First-principles data

DFT-r2SCAN gives the tetragonal LiSbTe2 (100) surface (space group P-42_1m) (film 14.6 angstroms in thickness) (remark: doubtful: it includes the strain energy of another functional's geometry) a surface energy γ of 0.2 J m⁻². DFT-PBEsol gives a (110)-oriented film of gallium mononitride (≈10-Å-thick layer) an E_vac − E_VBM of 5.8 eV. DFT-PBE gives N at the O position (NO) in trigonal titanium(IV) oxide (space group P3_121) (site fraction 1/18) a total spin magnetic moment of the cell of 1 Bohr magnetons and a largest single-site spin moment (m_max) of 0.561 Bohr magnetons. DFT-PBEsol gives a (11-20)-oriented film of magnesium selenide (≈8-Å-thick layer) an E_vac − E_VBM of 6.3 eV. DFT (LDA) predicts that CuIn2S4 (space group Fd-3m) has a volume of 20 Å3/atom. DFT (LDA) gives a free-standing 2D crystal of 2H-tungsten(IV) telluride (thickness 1 layer) a hole effective mass (harmonic mean over directions) of 0.404 m_0. RPBE gives the (010) surface of PbSO3 (space group P21/m) (10.6 Å film) an electron affinity (EA) of 2.6 eV. revPBE+D3(BJ) gives a neutral Cu-on-Al antisite (next to 6 Al and 6 Cu) in Al2Cu (space group C2/m) (36-atom cell) (remark: doubtful) an average DOS within approximately ±0.4 eV of the Fermi level of 0.340 states/eV per atom. DFT-PBE gives monoclinic NiPt2CoSi4 (space group Pm) a cell length a of 5.361 angstrom, a lattice parameter b of 3.474 angstrom, a cell length c of 5.890 angstrom, a volumetric mass density of 9.387 g cm⁻³, a nearest-neighbor distance averaged over all atoms of 2.353 angstrom and a mean separation ⟨d⟩ between cobalt and its 10 closest neighbors of 2.567 angstrom. DFT-r2SCAN gives Hf4CN2 (space group Cmme) an average DOS within approximately ±0.4 eV of the Fermi level of 0.448 states/eV per atom. DFT-PBE gives a neutral Zr vacancy defect (VZr) in rock salt zirconium(III) nitride (space group Fm-3m) (32-atom supercell, Zr-rich conditions) an E_f of 3.0 eV. DFT (LDA) predicts that the (110) surface of 3C-SiC (space group F-43m) (4.6 Å film, hydrogen-capped) has an E_vac − E_VBM of 5.4 eV. DFT (LDA) gives the α-copper indium selenide (110) surface (film 6.1 angstroms in thickness) an E_vac − E_VBM of 5.3 eV. As measured, CuInSe2 (I-42d) has an ionisation energy of 5.65 eV (single crystal, (011) face, photoelectron spectroscopy). SevenNet-l3i5 (machine-learned potential) gives a neutral S vacancy defect (VS) (next to 3 Mo) in trigonal MoTaS2Se2 (space group P3m1) (pure-element reservoirs, 24-atom supercell) (remark: doubtful: it includes the strain energy of another functional's geometry) an E_f of 2.7 eV. DFT-r2SCAN predicts that trigonal ordered TaTe0.5SeS0.5 (space group P3m1) (remark: doubtful: it includes the strain energy of another functional's geometry) has a mixing energy relative to Ta2Se3S and Ta2Te3S in the P3m1 structure of 9.151 meV/atom. DFT-PBE gives the (100) surface of VMoNi4 (space group C2/m) (4.2 Å film) an average DOS within approximately ±0.2 eV of the Fermi level of 1.198 states/eV per atom. HSE06@PBE gives orthorhombic ditantalum pentoxide (space group Cmmm) a calculated maximum gap around the Fermi energy of 3.939 eV and a calculated energy of the lowest unoccupied state relative to the highest occupied state of 3.939 eV. Experimentally, Ta2O5 (phase not stated) has a band gap of 4.0 eV (n-type). SCAN predicts that neutral interstitial H (H_i) in rhombohedral TaZrC2 (space group R-3m) (calculated in a cell of 28 atoms) has an average DOS within approximately ±0.4 eV of the Fermi level of 0.260 states/eV per atom. PBE+D3(BJ) predicts that a free-standing 2D crystal of monoclinic ordered Sb2S1.5Te1.5 (space group Cm) (2-layer-thick film) (remark: doubtful) has an E_vac − E_VBM of 5.6 eV. DFT-PBEsol gives InBP2 (space group R3m) a volume of 18 Å3/atom. PET-MAD-S 1.6 (machine-learned potential) gives rhombohedral AlGaNP (space group R3m) a formation energy per atom of -0.5 eV per atom. TPSS gives the tetragonal ordered CdSe0.8Te0.2 (100) surface (space group I-4m2) (film 4.5 angstroms in thickness) an E_vac − E_VBM of 5.5 eV. PET-OMAD-S (machine-learned potential) predicts that the orthorhombic ordered Hf0.5ZrTi0.5N (010) surface (space group Amm2) (film 15.2 angstroms in thickness) has a surface energy γ of 2.1 J m⁻². DFT-PBEsol gives MnFe2 (space group P-3m1) a formation energy per atom of 0.1 eV per atom. DFT-r2SCAN gives Ga at the Al position (GaAl) in cubic Al2PtRu (space group Fm-3m) (12.5% Ga substitution) a cell length a of 6.015 angstrom, an average distance from the impurity site to the 8 nearest atoms of 2.610 angstrom and a per-atom volume change ΔV/V_0 of 0.433 %. MACE-MPA-0 (machine-learned potential) gives the rhombohedral cobalt monoaluminide (11-20) surface (space group R-3m) (film 6.7 angstroms in thickness) a surface energy γ of 1.8 J m⁻². SCAN predicts that ZrRuP (space group P31m) has an average DOS within approximately ±0.4 eV of the Fermi level of 0.473 states/eV per atom. PBE+D3 predicts that the magnesium monoxide (110) surface (film 9.0 angstroms in thickness) (remark: doubtful: it includes the strain energy of another functional's geometry) has a surface energy γ of 2.6 J m⁻². Experimentally, MgO (Fm-3m) has a mean surface energy of 1.04 J/m² (powder, smoke particles, heat of solution). PW91 predicts that a (010) film of TiSi (about 12 Å thick, with V for the outermost Ti) has an average DOS within approximately ±0.2 eV of the Fermi level of 0.804 states/eV per atom. SevenNet-l3i5 (machine-learned potential) gives monoclinic NbScY2O7 (space group Cm) a formation energy per atom of -3.2 eV per atom. DFT-r2SCAN predicts that Pb at the Ga position (PbGa) in orthorhombic ordered Ga0.5Al0.5As0.5Sb0.5 (space group Pmm2) (site fraction 1/8) has a cell length a of 4.193 angstrom, a lattice parameter b of 4.262 angstrom, a cell length c of 5.951 angstrom, an average distance from the impurity site to the 4 nearest atoms of 2.844 angstrom and a per-atom volume change ΔV/V_0 of 2.522 %. DFT (LDA) predicts that Ni at the Al position (NiAl) (next to 10 Al and 3 Co) in hexagonal Al5Co2 (space group P6_3/mmc) (site fraction 1/20) (remark: doubtful: it includes the strain energy of another functional's geometry) has a substitution energy E_sub of 0.7 eV.